Computed values

Task: estimate the r²SCAN+rVV10 result for monoclinic W3NbS3Se5 (Pm) (under biaxial strain of +1.2% in the (001) plane).
Answer: density of states N(E) averaged over approximately EF ± 0.4 eV 0.225 states/eV per atom

Task: estimate the r²SCAN result for orthorhombic TaScO4 (Pnc2).
Answer: lowest optical phonon frequency at Γ (imaginary shown as negative) 137.6 cm^-1

Q: What does PBE give for wurtzite ZnO (P63mc) (+2% strain along [11-20], no Poisson relaxation) (remark: without LO-TO splitting)?
A: The ω_max(Γ) is 497 cm^-1.
Experimentally, unstrained ZnO (P63mc) has a highest zone-centre phonon of 551.7 cm⁻¹ (single crystal, 10 K, inelastic neutron scattering).

Q: What does PBEsol give for rhombohedral Al2BaB2O7 (R32) (under biaxial strain of -3% in the (0001) plane) (remark: without LO-TO splitting)?
A: The ω_max(Γ) is 1299 cm^-1.